Calculated properties

Within r2SCAN+rVV10, monoclinic ZrMo2O8(001) surface in C2/c (remark: about 0.8 eV more on a face of like energy) is found to have an electron affinity χ from a semilocal functional of 5.08 eV and an IE (semilocal DFT) of 8.41 eV. orthorhombic SrNb8O14 in Pbam was studied in r²SCAN, where its average volume per atom equals 12.3 Å3/atom. In experiments on it, the volume is 12.34 Å³/atom (diffraction). warwickite MgGaO(BO3) was studied in r²SCAN, where its average volume per atom equals 9.4 Å3/atom. SrZnO2 in Pnma was studied in HSE, where its computed minimum direct band gap equals 3.90 eV and its computed SOC-corrected band gap equals 3.90 eV. Experiment gives SrZnO2 (Pnma) a band gap of 3.95 eV (nanostructure, optical absorption edge). orthorhombic Sr2ScGaO5 was studied in HSE, where its net magnetization equals 0.00 μB/atom. SmInS3 in Pmc21 was studied in HSE, where its average volume per atom equals 23.2 Å3/atom. Within r²SCAN, D024 TiPd3(0001) surface is found to have an adsorption energy of the undissociated H2S molecule with the r²SCAN meta-GGA of -0.60 eV. Within r²SCAN, rhombohedral Sr3SO6 in R-3 is found to have a particle elongation (Gibbs–Wulff construction) of 1.21, a flatness of the equilibrium crystal shape of 1, a proportion of the equilibrium particle surface occupied by the dominant facet type of 38 %, a weighted surface energy of the Wulff shape of 0.59 J/m², an energy of formation for a particle 5 nanometres in size of -2.284 eV per atom and an equilibrium morphology sphericity of 0.93.